DFT results

When Na2PtH4 [I4/mmm] (+2% biaxial strain in the (001) plane, other dimensions held) is calculated with PBEsol, the E(ε) − E(0) is 1.480 meV/atom and the mean in-plane stress (negative in compression) is 1.133 GPa. We ran PBEsol on antifluorite lithium sulfide and found that its mean atomic volume is 15 Å3/atom. In experiments on it, the volume is 15.62 Å³/atom (diffraction). When GaAl<sub>2</sub>BN<sub>4</sub> [I-42m, No. 121] is calculated with PBEsol, the mean atomic volume is 9 Å3/atom. When frankdicksonite (barium fluoride) (uniaxial strain ε = -1.2% along [001]) is calculated with WC, the mean atomic volume is 20 Å3/atom. As measured, unstrained BaF2 (Fm-3m) has a volume of 19.86 Å³/atom (diffraction). When B<sub>2</sub>NP [P3m1, No. 156] (+1.5% (0001) biaxial strain) is calculated with GFN1-xTB (tight binding), the calculated bandgap is 0.9 eV. When gallium nitride is calculated with GW (G0W0@PBE), the calculated bandgap is 3.1 eV. As measured, it has a band gap of 3.39 eV (300 K). When zirconium titanate [I-4m2, No. 119] is calculated with PBEsol, the volumetric mass density is 4.400 g/cm^3, the average distance from each atom to its closest neighbor is 1.980 angstrom, the mean interatomic distance between titanium and its 6 nearest neighbouring atoms is 1.974 angstrom and the mean interatomic distance between zirconium and its 6 nearest neighbouring atoms is 2.074 angstrom. As measured, ZrTiO4 (orthorhombic, Pbcn) has a density of 5.15 g/cm³ (theoretical density from unit cell). When CsCl-type CaPd [Pm-3m, No. 221] is calculated with PBEsol, the near-Fermi-level density of states (DOS, window half-width ≈ 0.2 eV) is 0.392 states/eV per atom, the avg. Fermi velocity v<sub>F</sub> is 6.401 10⁵ m/s, the isotropic shear modulus μ (Hill approximation) is 20.85 GPa, the VRH Young's modulus is 56.30 GPa, the elastic constant C<sub>11</sub> is 78.67 GPa and the elastic constant C<sub>12</sub> is 54.56 GPa. When K<sub>2</sub>IF [P4/mmm, No. 123] is calculated with PBE+D3(BJ) (remark: doubtful: the cell and its end members may not have kept one structure), the mixing energy relative to KI and KF in the Fm-3m structure is 283.1 meV/atom. We ran PBEsol on Ba<sub>3</sub>PbSe<sub>4</sub> [Pm-3m, No. 221] (remark: doubtful) and found that its directionally averaged hole effective mass (harmonic mean) is 0.225 m₀ and its highest zone-center phonon frequency of the computed cell is 134.9 cm⁻¹. When InAl<sub>2</sub>BN<sub>4</sub> [P-42m, No. 111] is calculated with PBEsol, the compression modulus is 210 GPa. We ran PET-OMAD-S (machine-learned potential) on w-BN [P63mc] (at 4 GPa) and found that its compression modulus is 385 GPa. As measured, BN (wurtzite, P63mc) at ambient pressure has a bulk modulus of 400 GPa (300 K).